First-principles data

compound	space group	system	method	volume [Å³/atom]	observed
KAs4O6I	P6/mmm	-	PET-OMAD-S (machine-learned potential)	18.8	volume = 18.45 Å³/atom (diffraction)
AlBNP	P3m1	-0.5% uniaxial strain along [11-20]	PBE	11.6	-
Pb	Fm-3m	at 4 GPa	AM05	28.7	Pb (Fm-3m) at ambient pressure: volume = 30.32 Å³/atom (diffraction)
Cd<sub>2</sub>TiSnO<sub>6</sub>	R3, #146	-	PBEsol	12.4	-